Computed values

[GFN1-xTB (tight binding)] Ga3PAs2 [I-4m2], biaxially strained by +1.2% in the (001) plane: cell volume per atom = 23.7 Å3/atom
[SevenNet-l3i5 (machine-learned potential)] Ag2CuTaTe4 [P-42m], at 1.5 gigapascals: cell volume per atom = 30.0 Å3/atom
[AM05] tetragonal strontium dicarbide [I4/mmm], biaxially strained by +2.4% in the (110) plane: cell volume per atom = 19.5 Å3/atom; vs measured: unstrained SrC2 (I4/mmm): volume 19.09 Å³/atom (diffraction)
[DFT (r2SCAN)] ordered HgSe0.125Te0.875 [P3m1]: cell volume per atom = 34.8 Å3/atom
[OFR2] ordered W0.75Mo0.25 [Pm-3n]: cell volume per atom = 15.9 Å3/atom
[PET-OMAD-S+D3(BJ) (machine-learned potential)] ordered Cd0.25Zn0.5Hg0.25Se0.25Te0.75 [Cm]: cell volume per atom = 28.5 Å3/atom
[DFT (PBEsol)] ordered In0.5Al2.5P2Bi [P3m1]: cell volume per atom = 24.3 Å3/atom
[DFT (r2SCAN)] LuIn3GaN5 [R3m]: cell volume per atom = 15.0 Å3/atom